Computed values

compound; symmetry; case; theory; remark; result; observed
CaMn2As2; P-3m1; +1% biaxial strain in the (0001) plane; r2SCAN meta-GGA; not the ground state; strain along the (0001) plane normal -0.627 %; -
Sr5Mg; P-62m; -; DFT-LDA; doubtful: it includes the strain energy of another functional's geometry; formation enthalpy 0.0 eV atom⁻¹; -
Fe2Ta2TeSe5; Pm; -; rVV10; not the ground state; formation enthalpy -0.5 eV atom⁻¹; -
Rb2CdO2; I4/mmm; -; DFT-LDA; -; cell volume per atom 22 Å^3/atom; -
Cu5Ag; P-6m2; -; r2SCAN+rVV10; -; formation enthalpy 0.1 eV atom⁻¹; -
Al2SeS; R3m; -; DFT (PBEsol); without LO-TO splitting; top zone-centre optical mode 395 1/cm; -
SrMgPtGe2; I-4m2; (001)-plane biaxial strain: +1.5%; HSE12; without LO-TO splitting; top zone-centre optical mode 283 1/cm; -
Al3Ni2; Immm; -; PET-OMat-S (machine-learned potential); -; lowest zone-center optical phonon frequency (negative if imaginary) 95.17 1/cm; -
Nb4Rh4Ga2BiSb; I-4; -; DFT (PBEsol); without LO-TO splitting; top zone-centre optical mode 251 1/cm; -
Sc2GaN3; I4/mmm; -; ωB97X; -; theoretical E_gap 6.3 eV; -
NBT; Imm2; at the lattice parameters of NaBiHf2O6; sX-LDA; -; theoretical E_gap 4.1 eV; unstrained Bi0.5Na0.5TiO3 (rhombohedral perovskite, R3c): band gap = 3.3 eV
RbAlSbH; R3m; -; DFT (PBEsol); without LO-TO splitting; top zone-centre optical mode 1555 1/cm; -
In3Te4; R-3m; -; rVV10; -; cell volume per atom 32 Å^3/atom; -
RbLiCdS2; I-4m2; -; PET-OMat-S (machine-learned potential); -; formation enthalpy -1.1 eV atom⁻¹; -
Al6P2AsSb3; P3m1; +3% biaxial strain in the (11-20) plane, other dimensions held; PET-OMAD-S (machine-learned potential); without LO-TO splitting; top zone-centre optical mode 386 1/cm; -
GeSiC; P-3m1; -; DFT (PBEsol); -; lowest zone-center optical phonon frequency (negative if imaginary) 89.83 1/cm; -
FeRu2In; R-3m; -; r2SCAN meta-GGA; -; "near-Fermi-level density of states (DOS, window half-width ≈ 0.4 eV) 0.760 states/eV per atom; G_VRH 84.18 GPa; modulus of elasticity (Hill average) 221.9 GPa; elastic constant C11 332.6 GPa; elastic constant C12 152.1 GPa; elastic constant C13 131.9 GPa"; -
Ti4W; I4/m; -; GAM; -; near-Fermi-level density of states (DOS, window half-width ≈ 0.2 eV) 1.828 states/eV per atom; -
K2S2O5; P2_1/m; (001)-plane biaxial strain: -1.5%; HSE06 hybrid DFT; -; "maximum first-shell bond length around potassium 3.026 Å; strain along the (001) plane normal 2.202 %"; -
LaCo2Ge2; I4/mmm; -; LDA+U; -; near-Fermi-level density of states (DOS, window half-width ≈ 0.2 eV) 0.909 states/eV per atom; -
MgGeP2O8; C2/m; ε_[001] = +2%, uniaxial; DFT (PBEsol); -; "strain energy 1.360 meV atom⁻¹; uniaxial tensile stress (negative in compression) 2.018 GPa"; -
SrCu2; P6/mmm; at the lattice parameters of SrZn2; DFT (PBEsol); -; "lowest zone-center optical phonon frequency (negative if imaginary) 101.7 1/cm; basal-plane ρ_e-ph at 300 K 7.990 μΩ·cm; phonon resistivity ρ_ph parallel to c at T = 300 K 13.94 μΩ·cm; electron-phonon coupling strength λ 0.219; electronic mean free path at T = 300 K 17.61 nm"; -
WRu2Ir; Cmcm; -; r2SCAN meta-GGA; -; near-Fermi-level density of states (DOS, window half-width ≈ 0.2 eV) 0.596 states/eV per atom; -
Cs4TlICl4; I4/m; -; DFT (PBEsol); -; formation enthalpy -1.7 eV atom⁻¹; -